{"compound": "Ge₃Pb", "space_group": "P-4m2", "method": "PBEsol", "lowest zone-centre optic mode frequency (negative when imaginary) [cm⁻¹]": 47.03}
{"compound": "In₂MgO₄", "space_group": "Cmce", "method": "r2SCAN0", "computed bandgap energy [eV]": 3.33}
{"compound": "Cd₂MoZn₄", "space_group": "I4/mmm", "method": "PBEsol", "remark": "without LO-TO splitting", "highest optical phonon frequency at Γ [cm⁻¹]": 236}
{"compound": "Ru3CoNi4", "space_group": "P4/mmm", "method": "PBEsol+DMFT", "largest paramagnetic-state d-shell local moment at long times [μ_B]": 1.095, "largest instantaneous d-shell magnetic moment [μ_B]": 1.672, "quasiparticle mass enhancement": 1.980}
{"compound": "Bi₂CaO₆Si", "space_group": "R3", "method": "PBEsol", "computed minimum direct band gap [eV]": 2.855}
{"compound": "Pb2MoWO8", "space_group": "I-4", "method": "PET-MAD-S 1.6 (machine-learned potential)", "bulk modulus B_0 [GPa]": 72}
{"compound": "CoIrNiSi6", "space_group": "P3m1", "method": "MACE-MPA-0 (machine-learned potential)", "elastic stiffness constant C44 [GPa]": 47.03, "isotropic Poisson ratio (VRH)": 0.383, "polycrystalline P-wave velocity [km s⁻¹]": 6.089, "shear sound speed (polycrystalline) [km s⁻¹]": 2.654, "θ_D from the mean sound velocity [K]": 370.3}
{"compound": "AlMo₃Nb₃Ta", "space_group": "R3", "method": "MACE-MPA-0 (machine-learned potential)", "elastic stiffness constant C44 [GPa]": 85.26, "isotropic Poisson ratio (VRH)": 0.351, "polycrystalline P-wave velocity [km s⁻¹]": 5.345, "shear sound speed (polycrystalline) [km s⁻¹]": 2.559, "θ_D from the mean sound velocity [K]": 333.2}
{"compound": "InGa2TeSe2", "system": "sheet", "method": "r2SCAN", "remark": "doubtful", "ionisation energy [eV]": 5.49}
{"compound": "La2NSF", "space_group": "C2/m", "method": "PBEsol", "ΔE_f [eV/atom]": -2.52}
{"compound": "MgLaPd", "space_group": "P-62m", "method": "PBEsol", "DOS within ~0.2 eV of E_F [states/eV per atom]": 0.703}
{"compound": "Ba3GeO", "space_group": "Pm-3m", "system": "on the lattice of Ba3SnO", "method": "LC-ωPBE", "computed minimum direct band gap [eV]": 3.625, "expt.": "Ba3GeO (Pnma): optical gap = 0.58 eV (at an unstated temperature, by diffuse reflectance, on a polycrystal)"}
{"compound": "KRb3Li4Te4", "space_group": "I4mm", "method": "PBEsol", "remark": "doubtful", "hole effective mass (harmonic mean over directions) [m_e]": 0.756}
{"compound": "InGa5Sb3As3", "space_group": "Pmm2", "method": "SevenNet-0 (machine-learned potential)", "ΔE_f [eV/atom]": -0.21}
{"compound": "AgAlAu", "space_group": "Cmmm", "method": "r2SCAN", "calculated density [g/cm³]": 11.27, "average nearest-neighbour interatomic distance [Å]": 2.717}
{"compound": "Al₂Cr", "space_group": "Pnma", "system": "ferromagnetic (010) planes stacked antiferromagnetically", "method": "r2SCAN", "cell volume per atom [Å³/atom]": 14.8}